Computed values

HoRhIn in P-62m, hexagonal; r2SCAN meta-GGA; atomic volume 20.8 Å³ per atom [experiment: volume 20.72 Å³/atom (diffraction)]
LuCmO3 in R3c, rhombohedral; r2SCAN meta-GGA; atomic volume 14.6 Å³ per atom
BaP2N4 in P-31m, trigonal; DFT (PBE); atomic volume 13.5 Å³ per atom
LiMn4AlAs4 in I-42m, tetragonal; r2SCAN meta-GGA; atomic volume 20.6 Å³ per atom
CeEuN2 in P4/mmm, tetragonal; r2SCAN meta-GGA; atomic volume 16.2 Å³ per atom
TaCoOsBe in F-43m, cubic; r2SCAN meta-GGA; atomic volume 12.9 Å³ per atom
V3NiSb4 in Pma2, orthorhombic; r2SCAN meta-GGA; atomic volume 20.0 Å³ per atom
CsKFe4O7 in F-43m, cubic; r2SCAN+U; atomic volume 15.4 Å³ per atom